Calculated properties

## EuAu2 (Imma)
r2SCAN meta-GGA results
volume per atom: 23.5 A^3/atom

## CaThF6 (Pmma)
r2SCAN meta-GGA results
volume per atom: 12.6 A^3/atom

## KCrTe (P4/nmm)
r2SCAN meta-GGA results
volume per atom: 29.5 A^3/atom

## CaTa2O6 (Cmc21)
r2SCAN meta-GGA results
volume per atom: 12.6 A^3/atom
experiment: CaTa2O6 (Pnma): volume = 12.41 Å³/atom (diffraction)

## Ge2H3Br2 (R3)
r2SCAN+D4 results
volume per atom: 22.9 A^3/atom

## Cd2In4Bi3 (R-3m)
r2SCAN meta-GGA results
volume per atom: 28.3 A^3/atom

## BaCaRe2N4 (P4/mmm)
r2SCAN meta-GGA results
volume per atom: 14.4 A^3/atom

## Na5LiSi2O7 (P1)
r2SCAN meta-GGA results
volume per atom: 12.4 A^3/atom

## Mn5Fe2S8 (Pm)
r2SCAN+rVV10 results
volume per atom: 21.0 A^3/atom

## Mg2ZnGa (Fm-3m)
r2SCAN meta-GGA results
volume per atom: 17.9 A^3/atom

## Pb2Bi4Sb2Te11 (R-3m)
r2SCAN meta-GGA results
volume per atom: 35.5 A^3/atom

## magnesium hexafluorogermanate (Pna21)
r2SCAN meta-GGA results
volume per atom: 11.3 A^3/atom

## TaPtGa (F-43m)
DFT (PBE) results
volume per atom: 18.6 A^3/atom

## CsMnBr2Cl2 (R-3)
r2SCAN meta-GGA results
volume per atom: 33.9 A^3/atom

## Mn2O(SO4) (C2/m)
r2SCAN+U results
volume per atom: 13.9 A^3/atom

## Na3ZnO(PO4) (P21/c)
r2SCAN meta-GGA results
volume per atom: 13.0 A^3/atom

## Li2InGaTe4 (I-4)
r2SCAN+rVV10 results
volume per atom: 31.1 A^3/atom

## tin dichloride (Amm2)
r2SCAN+rVV10 results
volume per atom: 25.8 A^3/atom
experiment: SnCl2 (Pnma): volume = 26.49 Å³/atom (diffraction)

## PdRe2O8 (C2/m)
r2SCAN+rVV10 results
volume per atom: 15.4 A^3/atom

## Na2FeO3 (P-3m1)
r2SCAN+U results
volume per atom: 11.2 A^3/atom

## AgFe3Se5 (Cm)
r2SCAN meta-GGA results
volume per atom: 24.5 A^3/atom

## CNBr (Pmmn)
HSE06+D3 results
volume per atom: 22.3 A^3/atom

## Ti2MoAl (P4/mmm)
r2SCAN meta-GGA results
volume per atom: 16.1 A^3/atom

## K4CdZnS4 (Pccm)
r2SCAN+rVV10 results
volume per atom: 27.0 A^3/atom

## HfNi3H4 (I-42m)
r2SCAN meta-GGA results
volume per atom: 7.6 A^3/atom

## TlBiSI2 (P21/m)
rev-vdW-DF2 results
volume per atom: 36.2 A^3/atom

## K5ScO2F4 (P-3m1)
r2SCAN meta-GGA results
volume per atom: 16.2 A^3/atom

## Ti2Mo2N3 (R-3m)
r2SCAN meta-GGA results
volume per atom: 10.6 A^3/atom

## AlVMo2O6 (R32)
r2SCAN+U results
volume per atom: 10.6 A^3/atom

## MnBeSi (Imm2), no spin
r2SCAN meta-GGA results
volume per atom: 10.0 A^3/atom

## tin difluoride (P41)
HSE06+D3 results
volume per atom: 21.6 A^3/atom
experiment: SnF2 (P212121): volume = 18.11 Å³/atom (diffraction)

## IrPb (P63/mmc)
DFT (PBE) results
volume per atom: 21.7 A^3/atom
experiment: volume = 19.21 Å³/atom (diffraction)